Computed values

Crystal  Space group  Case  Method  Remark  Result  expt.
monoclinic Fe<sub>4</sub>PtNi<sub>3</sub>  C2/m  -1% isotropic strain within the (001) plane  DFT-PBEsol  -  lattice constant a 8.729 Å; lattice constant b 5.002 Å; lattice constant c 4.417 Å; density 10.90 g/cm³; mean distance to the nearest neighbour 2.476 Å; shortest distance from Pt to its first shell of neighbours 2.501 Å  -
tetragonal CuCl<sub>2</sub>  P4/mmm  -  DFT (LDA)  -  mean Fermi velocity 3.569 10⁵ m/s  -
TiS  P63/mmc  -  DFT-PBE  -  formation energy -1.43 eV per atom  formation enthalpy -269.8 kJ/mol (thermochemical tables of Kubaschewski et al.)
LiIn2Ge2  I41/amd  -  DFT-PBE  doubtful  density of states within about 0.2 eV of the Fermi level 0.322 states/eV per atom  -
trigonal Pt<sub>3</sub>TeSe<sub>5</sub>  P3m1  -  optB88-vdW  -  density of states within about 0.2 eV of the Fermi level 0.269 states/eV per atom  -
PbHg3SeTe3  P4/mmm  -  SCAN  doubtful: it includes the strain energy of another functional's geometry  formation energy -0.10 eV per atom  -
BiTeCl  P63mc  +1.5% uniaxial strain along [0001]  r²SCAN+D3(BJ)  -  mean transverse strain -0.246 %  -
Al3PAs2  P3m1  -1.2% biaxial strain in the (0001) plane  DFT-r2SCAN  -  volume 21.7 Å³ per atom  -
rhombohedral CoNi<sub>3</sub>Si<sub>8</sub>  R-3m  +1% isotropic strain within the (0001) plane  DFT-PBE  -  strain normal to the (0001) plane -0.626 %  -
grattarolaite (Fe3PO7)  R3m  -0.75% biaxial strain in the (0001) plane  DFT-PBEsol  not the ground state  volume 11.7 Å³ per atom  unstrained Fe3PO7 (R3m): volume 11.54 Å³/atom (diffraction)
rhombohedral BaCr<sub>4</sub>O<sub>8</sub>  R-3  -  PBE+U  -  largest spin moment on one atom 3.000 μB  -
SnSi2CGe2  Imm2  -  SevenNet-l3i5 (machine-learned potential)  -  formation energy 0.20 eV per atom  -
AgScSTe  P1  -  PET-OMat-S (machine-learned potential)  without LO-TO splitting  highest zone-center phonon frequency 343 cm⁻¹  -
ZnCl<sub>2</sub>  -  isolated sheet, ε<sub>biax</sub> = +1% in plane  revPBE+D3(BJ)  -  electron affinity 3.17 eV  -
orthorhombic NaLaZr<sub>2</sub>O<sub>6</sub>  Imm2  +2.4% isotropic strain within the (001) plane  DFT-PBEsol  -  energy relative to the unstrained cell 11.41 meV/atom; mean in-plane stress, positive in tension 5.518 GPa  -
rhombohedral BiFeO3  R3c  +2% biaxial strain in the (0001) plane  DFT-PBE  -  net magnetic moment 0.00 μB per atom  BiFeO3 (perovskite): saturation moment per atom 0.01 μB (in a saturating field, 5 K, weak ferromagnetism of canted antiferromagnet, epitaxial film, SQUID magnetometry)
tetragonal SrCoNO<sub>2</sub>  P4/mmm  -  SCAN  -  net magnetic moment 0.07 μB per atom  -
Sb4N5  I4/m  -  DFT-PBEsol  doubtful  mean distance to the nearest neighbour 2.151 Å  -
rhombohedral Mg<sub>3</sub>Cd<sub>5</sub>Se<sub>2</sub>Te<sub>6</sub>  R3m  -  PET-OMat-S (machine-learned potential)  -  shear modulus (Hill average) 13.05 GPa; Young's modulus (Hill average) 34.95 GPa; Poisson's ratio (Hill average) 0.339; longitudinal speed of sound in a polycrystal 3.351 km/s; transverse speed of sound in a polycrystal 1.653 km/s; elastic Debye temperature 170.8 K  -
rhombohedral Co<sub>3</sub>Sn<sub>2</sub>S<sub>2</sub>  R-3m  ferromagnetic  DFT-PBE  -  lattice constant a 5.389 Å; lattice constant c 13.16 Å; density 7.198 g/cm³; mean distance to the nearest neighbour 2.315 Å  Co3Sn2S2 (rhombohedral, R-3m): density 7.29 g/cm³ (123 K, calculated from X-ray cell); Co3Sn2S2 (R-3m): a = 5.364, c = 13.166 Å (298 K, neutron powder diffraction)
cubic RbKCa<sub>2</sub>F<sub>6</sub>  Fm-3m  -  PET-OMat-S (machine-learned potential)  -  volume 18.2 Å³ per atom  -
monoclinic ScTaMo<sub>2</sub>  P2/m  +2% isotropic strain within the (001) plane  DFT-PBE  -  density of states within about 0.2 eV of the Fermi level 1.028 states/eV per atom; mean Fermi velocity 3.931 10⁵ m/s; energy relative to the unstrained cell 10.62 meV/atom; mean in-plane stress, positive in tension 4.768 GPa  -
3R-MoS2  R3m  +2.4% uniaxial strain along [11-20]  PET-OMat-S+D3(BJ) (machine-learned potential)  -  lowest optical phonon at the zone centre (negative if imaginary) 279.9 cm⁻¹  -
tetragonal HfSi<sub>4</sub>C<sub>3</sub>Ge<sub>2</sub>  I-4m2  -3% strain applied along the [001] axis  DFT (LDA)  -  density of states within about 0.2 eV of the Fermi level 0.280 states/eV per atom  -
rhombohedral InGaAs<sub>2</sub>  R-3m  -  PBE+D3+SOC  -  density of states within about 0.2 eV of the Fermi level 0.558 states/eV per atom; mean Fermi velocity 7.391 10⁵ m/s  -
tetragonal RuCuAl<sub>2</sub>  P4/mmm  -  SevenNet-0 (machine-learned potential)  -  lowest optical phonon at the zone centre (negative if imaginary) 103.0 cm⁻¹  -
orthorhombic CsYCdSe<sub>3</sub>  Cmcm  (010) biaxial strain, ε<sub>∥</sub> = +2%, ε<sub>⊥</sub> = 0  AM05  -  calculated smallest direct gap 2.224 eV  CsYCdSe3 (Cmcm): optical gap 2.54 eV (for light along the 11.1 Å axis, at an unstated temperature, by optical absorption, on a single crystal)
cubic Cs<sub>3</sub>As  Fm-3m  -  DFT-r2SCAN  -  hole mass (harmonic mean over directions) 0.850 m_e  -
face-centered cubic Ni  -  -  DFT-PBEsol  -  elastic constant C12 183.6 GPa; elastic constant C44 148.2 GPa; largest spin moment on one atom 0.605 μB  C12 147.3 GPa (cubic, single crystal, 298 K), C44 125 GPa (single crystal, 300 K), ordered moment 0.6 μB (fcc, for Ni, 0 K, neutron diffraction)
tetragonal HfSi<sub>5</sub>N<sub>8</sub>  I-4  -  DFT (LDA)  -  mean electron effective mass 0.85 electron masses  -
MgZnIn4O8  F-43m  -  DFT-PBEsol  doubtful  hole mass (harmonic mean over directions) 1.625 m_e  -
Sc2YN3  I4/mmm  -  SevenNet-l3i5 (machine-learned potential)  -  formation energy -1.81 eV per atom  -